DFT results

Calculations on Fe₃Mn in P2/m with MEAM (force field) yield an atomic volume of 11.9 Å3/atom. With PBE, we obtain for Li₃PS₂Se₂ in P4̄2m (Cmm2 ordered phase, 57% dissimilar pairs) (remark: doubtful: the cells may differ in a second way, such as a distortion that only some of them made, so their differences needn't come from the stated change) an atomic volume of 21.6 Å3/atom. With PBE+D3(BJ), we obtain for Hf2SSe2Te in P3m1 an atomic volume of 24.5 Å3/atom. Calculations on Ti₂ZrHf₃N₆ in P1̄ (+1.6% biaxial strain parallel to (001)) with PBEsol (remark: doubtful: it relaxed to a cell whose proportions differ from the given one's by over 8%) yield an atomic volume of 11.0 Å3/atom. With PBEsol, we obtain for Al₃N₂P in P3m1 an atomic volume of 13.2 Å3/atom. Calculations on Ir₂Co₃Cr₃ in P6̄m2 with r2SCAN+rVV10 yield an atomic volume of 11.4 Å3/atom. With PBE, we obtain for GeSi3O8 in P2/m (-3.6% uniaxial strain along [100]) an atomic volume of 8.4 Å3/atom. Calculations on V₂HgP₄O₁₄ in P1̄ (-3% biaxial strain parallel to (010)) with AM05 (remark: doubtful) yield an atomic volume of 11.6 Å3/atom. In experiments on unstrained V2HgP4O14 (P-1), the volume is 12.29 Å³/atom (diffraction). Calculations on ordered Sn₀.₅Si₀.₅O₂ in I4̄ with PBEsol yield an atomic volume of 17.9 Å3/atom. Calculations on ordered Ca₀.₅Sr₀.₅SnO₃ in P4/mmm with MS2 yield an atomic volume of 13.2 Å3/atom. Calculations on ordered Hf₀.₂₅Zr₀.₅Ti₀.₂₅O₂ in I4̄ with PBEsol yield an atomic volume of 10.8 Å3/atom. With PET-OMat-S (machine-learned potential), we obtain for ZrSiC₂ in P3m1 (P3m1 ordered phase, 25% dissimilar pairs) an atomic volume of 13.5 Å3/atom.